Calculated properties

Compound, Space group, Method, Remark, Bulk elastic modulus [GPa], measured
ordered NiGe₀.₅Si₀.₅, Pmc2₁, DFT-PBE, -, 149, -
intermetallic Fe₃Co₂Ni₃, Pm, EAM (force field), -, 149, -
InAl₃As₃Sb, Cm, MACE-MPA-0 (machine-learned potential), -, 62, -
intermetallic RhCuAl₄, I422, PET-OMAD-S (machine-learned potential), -, 114, -
Ti2HfCN2, P3m1, MACE-MPA-0 (machine-learned potential), -, 275, -
intermetallic LaYAl₆, P-6m2, SevenNet-l3i5 (machine-learned potential), -, 68, -
nickel indium antimonide (Ni₂InSb), Pmn2₁, PET-OMat-S (machine-learned potential), -, 88, -
YTaO₄ (yttrium tantalate), P2₁/c, MACE-MPA-0 (machine-learned potential), -, 179, -
rock-salt sodium chloride, -, DFT-PBE, -, 24, bulk modulus = 24.1 GPa
GePb₂SiC₃Sn, Pmm2, MACE-MPA-0 (machine-learned potential), -, 87, -
Y₄P₂Se₃, P-6m2, DFT-PBEsol, -, 62, -
SbPbAsO₆, P312, MACE-MPA-0 (machine-learned potential), -, 99, -
intermetallic RuRh₃Al₄, Im-3m, DFT-PBEsol, -, 216, -
Na3In2CoO6, C2/m, DFT-PBEsol, -, 110, -
HgMgZn2S2Se2, Ima2, MACE-MPA-0 (machine-learned potential), -, 52, -
SnSi3O8, P2, rigid-ion Morse (force field), doubtful: it relaxed to a cell whose proportions differ from the given one's by over 8%, 158, -
Hf₅CP₂N₂, Cm, PET-OMat-S (machine-learned potential), -, 178, -
ScAlO₃ (scandium aluminate), R3c, rigid-ion Morse (force field), -, 212, ScAlO3 (Pnma): bulk modulus = 218 GPa (isothermal equation of state from diffraction to 5.2 GPa)
magnesium cadmium manganese oxide (Mg₃CdMn₂O₆), Cm, PET-OMat-S (machine-learned potential), -, 103, -
CuAgTi3TeP6O24, R3, MACE-MPA-0 (machine-learned potential), -, 85, -
MnW3Co2Ni2, Fmm2, MACE-MPA-0 (machine-learned potential), -, 235, -
Si₅C₃, P-43m, PET-OMAD-S (machine-learned potential), -, 159, -
Ti4Al3Si5, Cm, DFT-PBEsol, -, 129, -
Sn₂GeSiO₈, Pm, SevenNet-0 (machine-learned potential), -, 212, -